Calculated properties

Compound & Space group & System & Method & Remark & Result & observed \\
\hline
CoPt & Pm-3m & - & MEAM (force field) & - & mean atomic volume 13.2 Å3/atom & CoPt (P4/mmm): volume 13.34 Å³/atom (diffraction) \\
Ge$_2$SiN$_4$ & P2$_1$/m & -1.5% biaxial strain in the (001) plane & GGA-PBEsol & - & computed E$_g$ (direct) 3.026 eV & - \\
Sn$_2$BiTaO$_6$ & Fm-3m & - & r²SCAN & - & computed E$_g$ (direct) 1.058 eV & - \\
antimony selenobromide & Pnma & - & PET-OMat-S+D3(BJ) (machine-learned potential) & - & lowest Γ-point phonon frequency excluding acoustic modes (imaginary reported as negative) 22.92 cm^-1 & - \\
GaInAsSb & P3m1 & - & PBE0 & doubtful: the run may have ended in a false, metastable or unconverged electronic or spin state & computed energy band gap 0.60 eV & - \\
strontium aluminum niobate & P4/mmm & +0.75% uniaxial strain along [100] & GGA-PBE & - & computed energy band gap 0.40 eV & - \\
B4 zinc(II) oxide & - & +2% uniaxial strain along [0001] & GGA-PBE & - & lowest Γ-point phonon frequency excluding acoustic modes (imaginary reported as negative) 93.07 cm^-1 & - \\
Ba$_2$TiZrO$_6$ & P4/mmm & +1% uniaxial strain along [100] & GGA-PBEsol & - & strain-induced change in total energy 1.005 meV per atom; σ (uniaxial, tension positive) 2.588 GPa & - \\
ordered AlAs$_{0.5}$Sb$_{0.5}$ & P-4m2 & - & revTPSS & - & mean atomic volume 26.1 Å3/atom & - \\
Gd$_2$In & P6$_3$/mmc & - & GGA-PBEsol & - & mean atomic volume 27.6 Å3/atom & volume 28.57 Å³/atom (diffraction) \\
CrSbI & P-6m2 & - & rev-vdW-DF2 & - & mean atomic volume 28.7 Å3/atom & - \\
alpha-sodium azide & - & - & GGA-PBEsol & - & mean atomic volume 14.4 Å3/atom & - \\
AlB5N3P3 & Cm & - & GFN1-xTB (tight binding) & doubtful & electron effective mass m* 1.64 m0 & - \\
spinel CdIn2O4 & Fd-3m & - & DFT-LDA & - & lowest Γ-point phonon frequency excluding acoustic modes (imaginary reported as negative) 80.03 cm^-1 & - \\
ZrTiCrC & P-6m2 & - & PET-OMat-S (machine-learned potential) & - & VRH shear modulus G 56.85 GPa; Hill-averaged Young's modulus 147.1 GPa; elastic constant C$_{11}$ 225.3 GPa; elastic constant C$_{12}$ 92.34 GPa; elastic constant C$_{13}$ 59.14 GPa; elastic constant C$_{33}$ 204.4 GPa & - \\
InP & R-3m & - & GGA-PBEsol & - & mean atomic volume 26.0 Å3/atom & InP (F-43m): volume 25.27 Å³/atom (diffraction) \\